{"compound": "CaH6KLu", "space_group": "P-6m2", "method": "PBEsol", "formation energy [eV per atom]": -0.4}
{"compound": "BGaP2", "space_group": "R3m", "method": "r2SCAN", "formation energy [eV per atom]": -0.2}
{"compound": "GaN (gallium nitride)", "method": "PW91", "formation energy [eV per atom]": -0.4, "lab value": "formation enthalpy -0.817 eV/atom (N2 equilibrium pressure)"}
{"compound": "NbPt3SSe7", "space_group": "Pm", "method": "optB88-vdW", "remark": "doubtful: it includes the strain energy of another functional's geometry", "formation energy [eV per atom]": -0.4}
{"compound": "HfTa3", "space_group": "P-6m2", "method": "LDA", "formation energy [eV per atom]": 0.3}
{"compound": "C3Si", "space_group": "P-4m2", "method": "SevenNet-0 (machine-learned potential)", "remark": "doubtful: it relaxed to a cell whose proportions differ from the given one's by over 8%", "formation energy [eV per atom]": 0.4}
{"compound": "BInN2", "space_group": "P-6m2", "method": "rev-vdW-DF2", "formation energy [eV per atom]": 1.1}
{"compound": "ordered Ba0.5Ca0.5MnO3", "space_group": "P4/mmm", "method": "PBEsol", "remark": "not the ground state; doubtful: it includes the strain energy of another functional's geometry", "formation energy [eV per atom]": -2.3}
{"compound": "K2AgF4", "space_group": "Cmmm", "method": "LDA", "remark": "doubtful: it includes the strain energy of another functional's geometry", "formation energy [eV per atom]": -2.1}
{"compound": "AgAlO2", "space_group": "P4/mmm", "method": "r2SCAN", "remark": "doubtful: it includes the strain energy of another functional's geometry", "formation energy [eV per atom]": -1.5}
{"compound": "Ti2Ta2Ru5Al", "space_group": "Amm2", "method": "MACE-MPA-0 (machine-learned potential)", "formation energy [eV per atom]": -0.6}
{"compound": "AgCdHf2", "space_group": "P4mm", "method": "PBEsol", "formation energy [eV per atom]": -0.1}
{"compound": "CN2NbTa2", "space_group": "Amm2", "method": "PBE", "formation energy [eV per atom]": -0.9}
{"compound": "GeS2 (germanium disulfide)", "space_group": "P4_2/nmc", "method": "PBE+D3", "formation energy [eV per atom]": -0.4, "lab value": "GeS2 (P21/c): formation enthalpy -125 kJ/mol, or -0.431 eV per atom (at 298 K, by fluorine bomb calorimetry)"}
{"compound": "Cu3In2GaO6", "space_group": "C2/m", "method": "r2SCAN", "remark": "doubtful: it includes the strain energy of another functional's geometry", "formation energy [eV per atom]": -1.4}
{"compound": "AsGaIn2Sb2", "space_group": "P3m1", "method": "PBEsol", "formation energy [eV per atom]": -0.1}